lithium magnesium nitride [F-43m, #216]; r2SCAN meta-GGA; crystal density: 2.45 g/cc [lab value: LiMgN (antifluorite type): density 2.41 g/cm³]
TiCo3 [I4/mmm, #139]; r2SCAN meta-GGA; root-mean-square band velocity at E_F: 3.48 10⁵ m/s; ω_p²(majority spin) − ω_p²(minority spin): 0.4 eV²
Ti2NH3 [P-3m1, #164]; r2SCAN meta-GGA; crystal density: 4.58 g/cc; cohesive energy E_c: 4.28 eV/atom; total density of states (TDOS) at E_F: 0.376 per eV per atom
CdSiN2 [I-42d, #122]; r2SCAN meta-GGA; crystal density: 5.95 g/cc; signed distance to the hull of all other phases (positive above): 23 meV atom⁻¹; cohesive energy E_c: 4.56 eV/atom
PbFCl-type barium fluoroiodide; r2SCAN meta-GGA; static dielectric constant κ: 9.2 [lab value: static permittivity 8.8]
PrAu2Si2 [I4/mmm, #139]; PBEsol, harmonic; gold mean force constant ⟨F⟩ calculated with PBEsol: 91 N/m
SrCuAs [P63/mmc, #194]; HSE06 hybrid DFT; calculated band gap E_g: 0.53 eV
Na2TlAuO2 [Pnnm]; r2SCAN meta-GGA; formation energy: -0.96 eV/atom
ScAlO3 [P63cm]; r2SCAN meta-GGA; net magnetic moment μ: 0.00 μB per atom
Ag3AsBr6 [R-3]; HSE06 hybrid DFT; calculated band gap E_g: 2.64 eV
LaLu5RhAg3 [P4mm, #99]; r2SCAN meta-GGA; calculated band gap E_g: 0.00 eV
CaAgAsO4 [Cmcm, #63]; r2SCAN meta-GGA; hole effective mass in the heaviest direction: 7.16 m₀; vertical energy spacing from the valence band edge to the next band below: 0.00 eV; smallest vertical gap to the next band up among states near the conduction band edge: 2.81 eV; minimum splitting between the top two valence bands near the VBM: 0.00 eV; energy of the lowest opposite-spin conduction state above the conduction band minimum: 0.00 eV; energy separation between the VBM and the opposite-spin valence band edge: 0.00 eV
CaMgCd4 [P6/mmm]; r2SCAN meta-GGA; crystal density: 5.99 g/cc; signed distance to the hull of all other phases (positive above): 21 meV atom⁻¹; cohesive energy E_c: 1.58 eV/atom; total density of states (TDOS) at E_F: 0.38 per eV per atom
tungsten(VI) oxide [Ima2, #46]; a switching path (energies and Berry phases in r²SCAN); intrinsic ferroelectric switching field E_sw: 6.9 MV/cm
ordered TlI0.5Cl0.5 [Fm-3m, #225]; r²SCAN+rVV10; formation energy: -0.93 eV/atom
LiCa2IrN2 [Pmmm, #47]; r2SCAN meta-GGA; electrical resistivity due to phonon scattering at 77 K, calculated with Ziman's formula and the r2SCAN functional: 0.38 uOhm cm; temperature coefficient of the phonon-limited resistivity at room temperature: 0.493 % per K; Drude momentum relaxation time at room temperature calculated with r²SCAN: 64.4 fs; intraband plasma energy at the r2SCAN level: 4.41 eV; 300 K resistivity of 8-nm-wide square nanowires calculated with the r²SCAN functional: 2.7 uOhm cm